{"formula": "Mn5V2O8(OH)4", "sg": "C2/m", "xc": "r2SCAN+U", "volume [Å^3/atom]": 11}
{"formula": "Ga2TeSeS", "sg": "Cc", "xc": "r2SCAN+rVV10", "volume [Å^3/atom]": 26}
{"formula": "Rh3Hf5", "sg": "P4/mmm, no. 123", "xc": "DFT (r2SCAN)", "volume [Å^3/atom]": 18}
{"formula": "Cu4Sc3Ge2Si2", "sg": "Immm, no. 71", "xc": "DFT (r2SCAN)", "volume [Å^3/atom]": 15}
{"formula": "LaCe(AsO4)2", "sg": "I-4m2", "xc": "r2SCAN+U", "volume [Å^3/atom]": 15}
{"formula": "In2Zn3Ag8", "sg": "P2/m, no. 10", "xc": "DFT (r2SCAN)", "volume [Å^3/atom]": 18}
{"formula": "Al2Zn2MgSr", "sg": "P-3m1, no. 164", "xc": "DFT (r2SCAN)", "volume [Å^3/atom]": 21}
{"formula": "La5Sn3Se", "sg": "P63/mcm", "xc": "DFT (r2SCAN)", "volume [Å^3/atom]": 32}
{"formula": "Sc6MgCu5", "sg": "Cmmm", "xc": "DFT (r2SCAN)", "volume [Å^3/atom]": 18}
{"formula": "FeTlC3O4N", "sg": "P2_13, no. 198", "xc": "DFT (r2SCAN)", "volume [Å^3/atom]": 17, "measured": "volume 17.35 Å³/atom (diffraction)"}
{"formula": "Pd3Sc4Ge", "sg": "R-3m, no. 166", "xc": "DFT (r2SCAN)", "volume [Å^3/atom]": 18}
{"formula": "ordered ScAs0.2P0.8", "sg": "I4/m, no. 87", "xc": "DFT (r2SCAN)", "volume [Å^3/atom]": 19}
{"formula": "NpCs3Br6", "sg": "P2_1/c, no. 14", "xc": "r2SCAN+U", "volume [Å^3/atom]": 46}
{"formula": "Cu3PdCa2Sb4", "sg": "P-4m2, no. 115", "xc": "DFT (r2SCAN)", "volume [Å^3/atom]": 22}
{"formula": "C5H10ClN3", "sg": "P2_1/c, no. 14", "xc": "r2SCAN+rVV10", "volume [Å^3/atom]": 9, "measured": "volume 9.56 Å³/atom (150 K, diffraction)"}
{"formula": "C10H4O2S4", "sg": "P-1, no. 2", "xc": "r2SCAN+rVV10", "volume [Å^3/atom]": 13, "measured": "volume 12.97 Å³/atom (173 K, diffraction)"}
{"formula": "Th4Sb2AsP", "sg": "P2/m", "xc": "r2SCAN+rVV10", "volume [Å^3/atom]": 29}
{"formula": "Ir3TaZr2", "sg": "Immm, no. 71", "xc": "DFT (r2SCAN)", "volume [Å^3/atom]": 18}
{"formula": "Cr3Rh4Ga", "sg": "I4/mmm", "xc": "DFT (r2SCAN)", "volume [Å^3/atom]": 14}
{"formula": "CuCo2Zr", "sg": "P4/mmm, no. 123", "xc": "DFT (r2SCAN)", "volume [Å^3/atom]": 13}
{"formula": "ZnNaCsTe2", "sg": "C2/c, no. 15", "xc": "r2SCAN+rVV10", "volume [Å^3/atom]": 36}
{"formula": "YLa2Sr", "sg": "R3m, no. 160", "xc": "DFT (r2SCAN)", "volume [Å^3/atom]": 41}
{"formula": "CsAg2ZrCl8", "sg": "P-1", "xc": "r2SCAN+rVV10", "volume [Å^3/atom]": 27}
{"formula": "NiMgGe2", "sg": "Cmcm, no. 63", "xc": "DFT (r2SCAN)", "volume [Å^3/atom]": 16}